## Y4Pd4SiBi (P4/m)
PET-OMAD-S (machine-learned potential) results
K_0: 91 GPa

## InRuSn4 (I4/mcm)
PBE results
K_0: 65 GPa

## Ga3AlP3Sb (P3m1)
LDA results
K_0: 74 GPa

## K4HI3 (P4/mmm)
PBE+D3 results
K_0: 12 GPa

## GeS2 (P42/nmc)
PBE+D3(BJ) results
K_0: 32 GPa
experimental value: GeS2 (amorphous): bulk modulus 13.5 GPa

## CaAl2ZrO6 (P4/mmm)
PBE results
K_0: 197 GPa

## NiO (R-3m)
PBEsol results
K_0: 224 GPa
experimental value: bulk modulus 203 GPa (powder, synchrotron x-ray diffraction to 8 GPa)

## Ti2WNiSi4 (Pm)
PET-OMat-S (machine-learned potential) results
K_0: 163 GPa

## YNbO4 (P21/c)
PET-OMat-S (machine-learned potential) results
K_0: 168 GPa

## AuInCr4Te8 (F-43m)
MACE-MPA-0 (machine-learned potential) results
K_0: 53 GPa

## beta-CoGa
r²SCAN results
K_0: 202 GPa

## Pd
PET-OMat-S (machine-learned potential) results
K_0: 159 GPa
experimental value: bulk modulus 193 GPa (compressibility)

## Zr (Fm-3m)
PBEsol results
K_0: 96 GPa
experimental value: Zr (hcp, P63/mmc): bulk modulus 89.8 GPa (polycrystal, 298 K)

## Ge2SSe (R-3m)
PBE results
K_0: 61 GPa

## Mg4HfSnO8 (P2/m)
MACE-MPA-0 (machine-learned potential) results
K_0: 143 GPa

## LaGaTe3 (P3m1)
PBE+D3(BJ) results
K_0: 32 GPa

## InAl2As3 (P3m1), on the lattice of InAl2Sb3
PBEsol results
K_0: 18 GPa

## Hf3Sn3N8 (R-3m)
PET-OMAD-S (machine-learned potential) results
K_0: 192 GPa

## Fe (Fm-3m)
r²SCAN results
remark: doubtful
K_0: 316 GPa
experimental value: Fe (bcc, Im-3m): bulk modulus 168 GPa

## B1 AlAs
PBE results
K_0: 82 GPa
experimental value: AlAs (F-43m): bulk modulus 74 GPa (X-ray diffraction in a diamond anvil cell)

## CoAg3Cu2 (P4mm)
EAM (force field) results
K_0: 119 GPa

## Ge5C3 (P-43m)
PBEsol results
K_0: 135 GPa

## MnCoPd (I4mm)
MACE-MPA-0 (machine-learned potential) results
remark: doubtful: it relaxed to a cell whose proportions differ from the given one's by over 8%
K_0: 130 GPa

## CoTi (Pm-3m)
PBEsol results
K_0: 178 GPa
experimental value: bulk modulus 154 GPa